Compound	Space group	System	Method	Remark	Result	experiment
RuTiSi	Pnma, no. 62	-	TPSS	-	cell volume per atom 14.3 Å³ per atom	RuTiSi (Ima2): volume = 14.16 Å³/atom (diffraction)
Ni3Au3Fe2	P-4m2, no. 115	-	PBE	-	formation energy from the elements 0.07 eV/atom	-
Mo2W2Se7Te	P3m1, no. 156	+3% biaxial strain in the (0001) plane	GFN1-xTB (tight binding)	-	mh* (harmonic average over directions) 0.568 m_e; strain energy 17.46 meV atom⁻¹; mean biaxial stress (tension positive) 4.604 GPa	-
cubic diamond (carbon)	-	-	LDA	-	calculated direct band gap 5.630 eV	smallest direct gap = 7.3 eV (ultraviolet reflectance with Kramers-Kronig analysis)
ordered Sn1.5Ge0.5C	P3m1, no. 156	-	PET-MAD-S 1.6 (machine-learned potential)	-	VRH shear modulus G 45.77 GPa; aggregate Young's modulus Y (VRH) 117.2 GPa; c11 148.7 GPa; c12 50.81 GPa; c13 52.70 GPa; c33 194.9 GPa	-
copper	-	-	LDA	doubtful	bulk modulus B 199 GPa	bulk modulus = 131 GPa
ordered Sn0.5Si0.5O2	Cmmm, no. 65	+1.8% shear strain between [100] and [001]	CHGNet 0.3.0 (machine-learned potential)	without LO-TO splitting	highest-frequency Γ mode without LO–TO splitting 801 cm-1	-
iron	I4/mmm, no. 139	+1.2% uniaxial strain along [001]	EAM (force field)	doubtful	strain energy 0.286 meV atom⁻¹; uniaxial stress (+ tensile, − compressive) 0.667 GPa	-
tin dioxide	I4/m, no. 87	-0.8% uniaxial strain along [001]	rigid-ion Morse (force field)	-	cell volume per atom 15.0 Å³ per atom	unstrained SnO2 (P42/mnm): volume = 11.97 Å³/atom (diffraction)
NiFeP2Br2	Pm, no. 6	-3.6% biaxial strain in the (001) plane, other dimensions held	PBEsol	-	D(E) averaged from about 0.2 eV below to about 0.2 eV above EF 0.543 states/eV per atom; strain energy 28.00 meV atom⁻¹; mean biaxial stress (tension positive) -8.095 GPa	-
In2F	P-3m1, no. 164	-	PBE	-	D(E) averaged from about 0.2 eV below to about 0.2 eV above EF 0.290 states/eV per atom; average Fermi velocity 9.889 10⁵ m/s	-
ordered Sc0.5Ga0.5N	C2/m, no. 12	+3% biaxial strain in the (001) plane, other dimensions held	LDA	-	strain energy 28.65 meV atom⁻¹; mean biaxial stress (tension positive) 13.95 GPa	-